Calculations on Sr2LaAlO5 (Pbcm) with an estimate of Ce³⁺'s light (r²SCAN+U ΔSCF and a learned potential's force constants) yield an estimated Stokes shift for trivalent cerium of 0.31 eV and an estimated bandwidth of each component of the Ce³⁺ emission doublet at 300 K of 227 meV.